Within DFT-r2SCAN, NiIr2Se4 in C2/m, no. 12 is found to have an electronic density of states near the Fermi level (within about 0.2 eV) of 0.718 states/eV per atom. Within DFT-r2SCAN, h-zirconium ruthenium phosphide in P-62m, no. 189 (+1% biaxial strain in the (11-20) plane) is found to have an E_strain of 3.378 meV/atom and a mean in-plane stress σ_∥ (positive = tensile) of 3.574 GPa. PbSnBeSe3 in I4mm, no. 107 was studied in PET-OMAD-S (machine-learned potential), where its formation energy equals -0.33 eV atom⁻¹. ZrTiNi2Ge2 in Pmn2_1, no. 31 was studied in DFT-r2SCAN, where its V/N equals 14.7 Å3/atom. NbVI6 in P-31m, no. 162 was studied in MS0 (remark: doubtful: it includes the strain energy of another functional's geometry), where its formation energy equals -0.75 eV atom⁻¹. Ba5Ga5Cd in P-6m2, no. 187 was studied in PET-OMAD-S (machine-learned potential), where its G_H equals 16.35 GPa, its VRH Young's modulus equals 40.57 GPa, its second-order elastic constant C11 equals 51.30 GPa, its second-order elastic constant C12 equals 12.63 GPa, its second-order elastic constant C13 equals 14.52 GPa and its second-order elastic constant C33 equals 48.72 GPa. BeHgGe2As4 in Fmm2 was studied in DFT-r2SCAN, where its electronic density of states near the Fermi level (within about 0.4 eV) equals 0.082 states/eV per atom. RbLi2InF6 in R-3, no. 148 was studied in G0W0+BSE, where its electron–hole binding energy of the lowest direct excitonic state equals 2.660 eV, its spectral position of the lowest-energy bright exciton equals 7.348 eV and its real part of the complex refractive index at 589 nm with excitonic effects equals 1.383. MgTeMoO6 in P2_12_12, no. 18 (+3% biaxial strain in the (001) plane) was studied in r2SCAN+rVV10, where its lattice parameter a equals 5.168 angstrom, its unit-cell edge length b equals 5.405 angstrom, its cell length c equals 8.660 angstrom, its volumetric mass density equals 4.720 g/cm3, its mean nearest-neighbour distance equals 1.852 angstrom and its smallest first-neighbour distance of molybdenum equals 1.712 angstrom. In the lab, MgTeMoO6 (P21212) shows a = 5.038, b = 5.269, c = 8.899 Å (on the paper's own axes). Cu2HgSiS4 in I-42m, no. 121 (at 6 GPa) was studied in DFT-r2SCAN, where its hole effective mass (harmonic mean over directions) equals 0.562 m_e. Within DFT-r2SCAN, TiVGe2 in Pmm2, no. 25 (-1.5% biaxial strain in the (100) plane) is found to have a computed E_g of 0.00 eV. Within mTASK, Al7As4Sb3 in R3, no. 146 is found to have a hole effective mass (harmonic mean over directions) of 0.291 m_e.